Computed values

compound; symmetry; case; theory; remark; result; experiment
Mn4N; No. 221; -0.8% strain applied along the [111] axis; HSE06; -; computed band gap 0.00 eV; -
C9H11NO3; No. 1; external pressure of 2 GPa; rVV10; without LO-TO splitting; highest zone-center phonon 3236 cm⁻¹; -
Ag2Mo2O7; No. 2; ε_biax = -2% in the (100) plane; GW (G₀W₀@r2SCAN); -; computed smallest direct gap 3.655 eV; unstrained Ag2Mo2O7 (P-1): smallest direct gap 2.71 eV (diffuse reflectance)
C7H5P; No. 7; external pressure of 0.5 GPa; HSE06+D3; -; computed band gap 3.63 eV; -
GdNbO4; C2/c; -; HSE06; doubtful: the k-points may have missed a band edge, or a crossing of bands; computed band gap 5.14 eV; optical gap 4.93 eV (from a fit that allows for excitons, at an unstated temperature, by diffuse reflectance, on a powder)
Co5CuTi6; Cmmm; -; SevenNet-0 (machine-learned potential); without LO-TO splitting; highest zone-center phonon 232 cm⁻¹; -
Mn2FeIn3; No. 123; -; BEEF-vdW; -; "density of states within about 0.4 eV of the Fermi level 0.783 states/eV per atom; spin polarisation near the Fermi level -28.04 %; largest spin moment on one atom 3.013 μB"; -
Al4Nb3C6; No. 166; -; MS2; -; density of states within about 0.4 eV of the Fermi level 0.242 states/eV per atom; -
Cs2CaCu2S4; No. 12; -; HSE06; -; formation energy -0.97 eV per atom; -
Co2CuIn2; No. 139; -1.2% strain applied along the [100] axis; vdW-DF2; -; magnetic moment 0.55 μB per atom; -
ZrRh; No. 65; -; PBEsol; -; volume 17.2 Å³ per atom; ZrRh (Pm-3m): volume 17.24 Å³/atom (diffraction)
Mn3AlTe6; No. 6; -; r2SCAN; -; magnetic moment 1.18 μB per atom; -